Ge5Si3 [Cm], +1% biaxial strain in the (001) plane / PBEsol / cell volume per atom 22.1 Å3/atom
PbZrO2Se [P4/mmm], at 10 GPa / LDA / cell volume per atom 16.7 Å3/atom
SiO<sub>2</sub> (silica) [P6<sub>2</sub>22, hexagonal], (0001) biaxial strain, ε = -2% / Tersoff (force field) / cell volume per atom 14.1 Å3/atom; vs measured: unstrained SiO2 (P6222): volume 13.23 Å³/atom (diffraction)
BaSrRu<sub>2</sub>O<sub>6</sub> [Imm2, orthorhombic], (001) biaxial strain, ε = +1.6% / PBE / cell volume per atom 13.2 Å3/atom
MnS<sub>2</sub> (manganese disulfide) [Pnnm, orthorhombic], uniaxially strained by +0.75% along [100] / PBEsol / cell volume per atom 13.5 Å3/atom; vs measured: unstrained MnS2 (Pa-3): volume 18.76 Å³/atom (diffraction)
ordered W<sub>0.5</sub>Mo<sub>0.5</sub>Si<sub>2</sub> [P2, monoclinic], (010) biaxial strain, ε = +1.6% / SevenNet-0 (machine-learned potential) / cell volume per atom 13.8 Å3/atom
GeSi<sub>2</sub>O<sub>6</sub> [C222, orthorhombic], uniaxially strained by +1% along [100] / r2SCAN / cell volume per atom 14.5 Å3/atom
zinc-blende aluminum phosphide [F-43m, cubic], (111) biaxial strain, ε = +1% / PET-OMat-S (machine-learned potential) / cell volume per atom 21.2 Å3/atom
Na<sub>2</sub>PtO<sub>3</sub> [Fddd, orthorhombic], (001) biaxial strain, ε = -2% / PET-MAD-S 1.6 (machine-learned potential) / cell volume per atom 10.8 Å3/atom; vs measured: unstrained Na2PtO3 (Fddd): volume 11.17 Å³/atom (diffraction)
NaFeF<sub>3</sub> (sodium iron trifluoride) [Cmcm, orthorhombic], FM state / PBE / cell volume per atom 12.3 Å3/atom; vs measured: NaFeF3 (Cmcm): volume 11.95 Å³/atom (300 K, diffraction)
cubic cesium lead chloride [Pm-3m, cubic] / PBE / cell volume per atom 37.7 Å3/atom; vs measured: volume 35.22 Å³/atom (diffraction)
HfNb<sub>4</sub>C<sub>2</sub>N<sub>3</sub> [R3m, rhombohedral], at a pressure of 8 GPa / PBEsol / cell volume per atom 10.6 Å3/atom
AuAgGa<sub>2</sub> [Fm-3m, cubic], at a pressure of 3 GPa / PBEsol+D3(BJ) / cell volume per atom 15.8 Å3/atom
Ga<sub>4</sub>PAsSb<sub>2</sub> [I-4, tetragonal] / PET-OMat-S (machine-learned potential) / cell volume per atom 25.9 Å3/atom
ZrMoSi<sub>4</sub> [P2, monoclinic], (010) biaxial strain, ε = -0.8% / r2SCAN / cell volume per atom 14.7 Å3/atom
Sn<sub>2</sub>Ge<sub>2</sub>SSe<sub>3</sub> [Pm, monoclinic], at a pressure of 3 GPa / LDA / cell volume per atom 21.8 Å3/atom